We ran r²SCAN on Y₂ScNi₂ [R-3] and found that its net magnetic moment is 0.00 μB/atom. We ran DD-r2SCANH with spin-orbit coupling on Rb₂NiF₆ [Fm-3m] and found that its calculated band gap is 8.07 eV. We ran r²SCAN on Zn₂ZrGe₄O₁₂ [P4/nbm] and found that its calculated least direct gap is 3.44 eV. When the (0001) facet of RbAu₄Sn₅ [P-6m2] (differently terminated) is calculated with r²SCAN, the surface energy is 0.47 J/m2. When InBr [Fm-3m] is calculated with HSE06, the calculated least direct gap is 1.77 eV and the calculated band gap with spin-orbit coupling is 1.74 eV. As measured, InBr (Cmcm) has a smallest direct gap of 2.33 eV (2 K, polarised reflection) and a band gap of 2.13 eV (single crystal, 2 K, wavelength-modulated absorption). We ran r²SCAN on ordered Mg₀.₅Zn₀.₅F₂ [Cmmm] and found that its formation energy is -3.21 eV/atom. We ran r²SCAN on BaPdGa [P213] and found that its net magnetic moment is 0.00 μB/atom. We ran VASP (HSE06, coarse mesh) on strained GaSb with ε = +1.4% and found that its log10 of the direct electron Auger coefficient Cn is -28.55 cm⁶/s, its log10 of the direct hole Auger coefficient Cp is -28.43 cm⁶/s and its height of the lowest X or L valley is 0.264 eV. We ran r²SCAN on KCu₅S₃ [P4/nbm] and found that its net magnetic moment is 0.00 μB/atom. When GdYCu4 [Imm2] is calculated with r²SCAN, the density is 7.78 g/cm³, the energy above competing phases is 0 meV/atom, the cohesive energy is 4.18 eV/atom and the states at Fermi level is 0.62 per eV per atom. We ran r2SCAN+rVV10 on K₂Si₄O₉ [C2] and found that its formation energy is -2.87 eV/atom. In the lab, K2Si4O9 (P-1) shows a formation enthalpy of -4310 kJ/mol (298 K, thermochemical tables). We ran DD-r2SCANH with spin-orbit coupling on Li₂LaGaS₄ [I-42m] and found that its excess of the least direct gap over the band gap by DD-r2SCANH is 0.12 eV. When the (0001) facet of Er₅Pt₃ [P6₃/mcm] is calculated with r²SCAN, the work function is 2.93 eV. We ran embedded-cluster CASCI(3,5) on r2SCAN orbitals on Rb2NaAlF6:Cr³⁺ at 3.2 GPa and found that its ²E level is 1.966 eV, its ⁴T2 absorption is 1.830 eV and its emission energy is 1.512 eV. We ran VASP (PBEsol) on GaP doped with carbon to 10^18.25 atoms/cm³ and grown at a temperature of 850 °C (anion share 0.7) and found that its log10 of the holes per cm³ is 18.15, its acceptor level is 0.0392 eV, its log10 of the compensating charge per cm³ is 14.01 and its supersaturation is 1.13 eV. When the HO–Si(μ-S)Si(O)(O)–OCH₃ dimer subjected to +0.5% strain is calculated with VASP (PBE, half hole), the O 1s shift is -0.40 eV and the Si 2p shift of the right atom is 3.62 eV. We ran VASP (PBE) on the cation-first In₄P₃As-on-GaIn₃As₃Sb heterojunction at a strain of −1.2% (remark: positive if it keeps its carrier in the second material) and found that its valence band offset is 0.420 eV and its conduction band offset is 0.336 eV. When CrUO5(SO4) [P21/c] is calculated with r2SCAN+rVV10, the formation energy is -2.11 eV/atom. When CsAuF6 [R-3m] is calculated with r²SCAN, the volume is 18.8 Å³/atom. When CsAlS₂ [C2/c] is calculated with r²SCAN, the density is 2.97 g/cm³, the energy above competing phases is -80 meV/atom and the cohesive energy is 4.10 eV/atom. We ran HSE06+D3 on CuAu-ordered GaAlAs2 [P-4m2] and found that its net magnetic moment is 0.00 μB/atom. When ZrNiGa₂ [I4mm] is calculated with r²SCAN, the formation energy is -0.63 eV/atom. We ran r2SCAN+rVV10 on ordered Li₂Hg₀.₂₅Cd₀.₇₅Cl₄ [Pm] and found that its formation energy is -1.73 eV/atom. When ScZrV₂Si₂ [P4mm] is calculated with r²SCAN, the density is 4.94 g/cm³, the energy above competing phases is 19 meV/atom, the cohesive energy is 5.46 eV/atom and the states at Fermi level is 0.78 per eV per atom. We ran r²SCAN on RbMgScF6 [F-43m] and found that its formation energy is -3.87 eV/atom. We ran our DFT code (PBEsol) on Si: silicon with 1 Al, 1 Si and 1 H added, in charge state +2, structure 324009 and found that its energy from the start is 0.48 eV. We ran RPBE on the (0001) facet of HfCu₄In [P6₃mc] and found that its adsorption energy of Cl by RPBE is -0.98 eV, its adsorption energy of OH by RPBE is -0.58 eV and its adsorption energy of Cl less that of OH by RPBE is -0.40 eV. When LaDyRu₂Si₂ [P4/nmm] is calculated with r²SCAN, the formation energy is -0.87 eV/atom. When cubic BN, doped with 10^18.55 cm⁻³ Be, grown at 1700 °C with anion share 1 is calculated with our DFT code (r2SCAN), the log10 of the holes per cm³ is 17.86 and the supersaturation is -0.969 eV. We ran r²SCAN on K₂Na₂Mg₃H₁₀ [I4/mmm] and found that its net magnetic moment is 0.00 μB/atom. When CaAuPb [Pnma] is calculated with r²SCAN, the volume is 25.3 Å³/atom. We ran PBEsol on ⅔ I + ⅓ OH on Si(111) at +1% strain (remark: counted from the hydrogen-terminated face) and found that its added surface stress is -0.552 N/m.